First-principles data

Task: estimate the r2SCAN+rVV10 result for MoWS2Se2 (space group P-6m2) (+1.5% biaxial strain in the (0001) plane).
Answer: average electron effective mass 0.41 m₀

Task: estimate the RPBE result for K3Mo2O7I (space group P63/mmc) (remark: doubtful).
Answer: average electron effective mass 4.12 m₀

Task: estimate the DFT (r2SCAN) result for Cd3 S1 Se2 (space group Cm).
Answer: average electron effective mass 0.11 m₀

Q: What does DFT-LDA give for Bi3 S3 Sb1 Te3 (space group R3m)?
A: The average electron effective mass is 0.34 m₀.

Q: What does DFT (PBE) give for Hf1 O8 Si3 (space group C2) (-0.8% [001] uniaxial strain)?
A: The average electron effective mass is 0.61 m₀.

Q: What does DFT (PBEsol) give for Al2 Ga3 In1 N6 (space group P3m1) ((11-20)-plane biaxial strain: +2%)?
A: The average electron effective mass is 0.18 m₀.

Task: estimate the DFT (PBE) result for HfSnS4 (space group Imma).
Answer: average electron effective mass 0.18 m₀

Q: What does DFT (PBEsol) give for disilicon dinitride oxide (Si2N2O) (space group Cmc2_1) ((010)-plane biaxial strain: -4.5%)?
A: The average electron effective mass is 0.47 m₀.

Q: What does r2SCAN+D4 give for wurtzite AlN (space group P63mc) (at 12 GPa)?
A: The average electron effective mass is 0.33 m₀.

Q: What does PW91 give for lanthanum scandate (LaScO3) (space group R-3c) (remark: doubtful)?
A: The average electron effective mass is 1.19 m₀.

Task: estimate the DFT (PBE) result for ordered Si0.5Ge0.5 (space group R-3m).
Answer: average electron effective mass 0.27 m₀

Task: estimate the DFT (PBEsol) result for Ge2 Hf1 O8 Si1 (space group Cmm2).
Answer: average electron effective mass 0.34 m₀

Task: estimate the DFT (r2SCAN) result for Zr3Si3N8 (space group P-6).
Answer: average electron effective mass 0.47 m₀

Task: estimate the PBE+D3(BJ) result for ordered Cs0.5Rb0.5PbI3 (space group P4/mmm).
Answer: average electron effective mass 0.16 m₀

Q: What does DFT (PBEsol) give for ordered Cd0.25Mg0.75O (space group Pm)?
A: The average electron effective mass is 0.29 m₀.

Q: What does DFT (PBEsol) give for O6 Pb1 Sn1 Ti2 (space group P4mm) ((110)-plane biaxial strain: +1.5%) (remark: doubtful)?
A: The average electron effective mass is 0.94 m₀.

Task: estimate the DFT (PBEsol) result for Br1 Cl1 Cs1 I1 Pb1 (space group Pmmm) (+1.5% shear, axes [010] and [100]).
Answer: average electron effective mass 0.16 m₀

Q: What does DFT (PBE) give for Ge1 S6 Si1 W1 (space group P2)?
A: The average electron effective mass is 0.65 m₀.

Task: estimate the DFT (PBEsol) result for O7 Sc3 Ta1 (space group Cmmm).
Answer: average electron effective mass 0.82 m₀

Task: estimate the PBE+D3(BJ) result for 2H-tungsten diselenide (+1% [1-100] uniaxial strain) (remark: doubtful).
Answer: average electron effective mass 0.46 m₀

Q: What does DFT (PBE) give for wurtzite copper(I) chloride (+0.8% [1-100] uniaxial strain)?
A: The average electron effective mass is 0.22 m₀.
Experiment gives unstrained CuCl (F-43m) an electron mass of 0.5 m_e (quoted handbook value).

Task: estimate the DFT (PBE) result for pyrochlore bismuth stannate (-1% [001] uniaxial strain).
Answer: average electron effective mass 0.39 m₀

Task: estimate the DFT (r2SCAN) result for ordered Al0.8In0.2N (space group R-3m).
Answer: average electron effective mass 0.54 m₀

Task: estimate the WC result for ordered MgS0.5Se0.5 (space group P4/mmm) (uniaxially strained by +1.5% along [110], zero transverse strain).
Answer: average electron effective mass 0.31 m₀

Task: estimate the DFT (PBE) result for silicon diselenide (SiSe2) (space group I-42d) (remark: doubtful).
Answer: average electron effective mass 0.56 m₀

Task: estimate the r2SCAN+D3(BJ) result for HfSn3S8 (space group C2/m) (+0.5% biaxial strain in the (100) plane).
Answer: average electron effective mass 0.48 m₀

Task: estimate the mBJ result for beta-zinc pyrovanadate ((010)-plane biaxial strain: +3%).
Answer: average electron effective mass 1.97 m₀

Task: estimate the LDA (VWN) result for a sheet of Zr2Se3S (+3% biaxial strain in its plane).
Answer: average electron effective mass 0.44 m₀

Q: What does DFT (PBEsol) give for ordered Mg1.5Zn0.5SiO4 (space group R-3m) ((0001)-plane biaxial strain: +2.4%)?
A: The average electron effective mass is 0.32 m₀.

Q: What does DFT (r2SCAN) give for ordered Mg0.5Zn0.5SnO2 (space group P4mm)?
A: The average electron effective mass is 0.37 m₀.

Q: What does DFT (PBE) give for Ni3 Pd3 Rb4 S8 (space group C2) ((001)-plane biaxial strain: +1%) (remark: doubtful)?
A: The average electron effective mass is 1.08 m₀.

Task: estimate the DFT (PBE) result for ordered Sn0.25Si0.75O2 (space group Pmm2) (-2% [001] uniaxial strain).
Answer: average electron effective mass 0.35 m₀